Simulation summary

epsilon-Co$_{3}$N | EV93 | calculated E$_{g}$ 0.00 eV
BaAsTe$_{2}$F (space group C2/m, #12) | DFT-LDA (remark: doubtful: it includes the strain energy of another functional's geometry) | heat of formation -1.49 eV atom⁻¹
tetragonal LaVO4 (space group I41/amd) | GGA-PBEsol | volume per atom 14.9 Å³ per atom [measured: LaVO4 (P21/c): volume 13.90 Å³/atom (293 K, diffraction)]
Ba2Li6In (space group P-3m1) | r2SCAN meta-GGA | volume per atom 29.0 Å³ per atom
RbCuMgS$_{2}$ (space group Cmme, #67) | PET-OMAD-S (machine-learned potential) | lowest q = 0 optical phonon frequency ν$_{opt}$ (minus sign if imaginary) -37.00 cm⁻¹
Ta2Ir5RuSi4 (space group I4/mmm) | vdW-DF2 (remark: doubtful: it includes the strain energy of another functional's geometry) | heat of formation -0.29 eV atom⁻¹
In5GaN3As3 (space group P3m1), at 20 GPa | rev-vdW-DF2 | near-Fermi-level density of states (DOS, window half-width ≈ 0.4 eV) 0.263 states/eV per atom
Sr2Bi2O2S3 (space group C2/m) | r2SCAN meta-GGA | heat of formation -1.73 eV atom⁻¹